Simulation summary

compound & space group & system & functional & result & observed \\
\hline
Sc$_{2}$Pt$_{5}$In$_{4}$ & #156 & - & PBEsol, at 300 K with vibrations & volume at 300 K with vibrations by PBEsol 18.66 Å³ per atom & - \\
Mg$_{2}$CoH$_{7}$ & #225 & - & PBE & net moment 0.00 μB/atom & - \\
Mn$_{4}$Si & #166 & - & r2SCAN & volume 13.4 Å³/atom & - \\
Sn & Pmma & no spin & r2SCAN & density 5.03 g/cm³; cohesive energy 3.13 eV/atom; states at Fermi level 0.01 per eV per atom & Sn (I41/amd): cohesive energy = 3.12 eV per atom (0 K); Sn (white tin (β, body-centred tetragonal), I41/amd): density = 7.3 g/cm³ \\
Ca2RhNbO6 & P21/m & - & HSE06 & computed band gap 2.04 eV & - \\
LiNbN$_{2}$ & #43 & - & r²SCANh & computed band gap 1.38 eV & - \\
tetragonal lanthanum oxide chloride & #129 & - & r²SCANh & volume 19.6 Å³/atom & volume = 19.47 Å³/atom (293 K, diffraction) \\
elemental iodine & #139 & - & PBE & density 4.37 g/cm³; energy above competing phases 99 meV/atom; cohesive energy 1.21 eV/atom; states at Fermi level 0.54 per eV per atom & I (Cmce): cohesive energy = 1.107 eV per atom (enthalpy of atomization); I2 (orthorhombic, Cmce): density = 4.93 g/cm³ (293 K) \\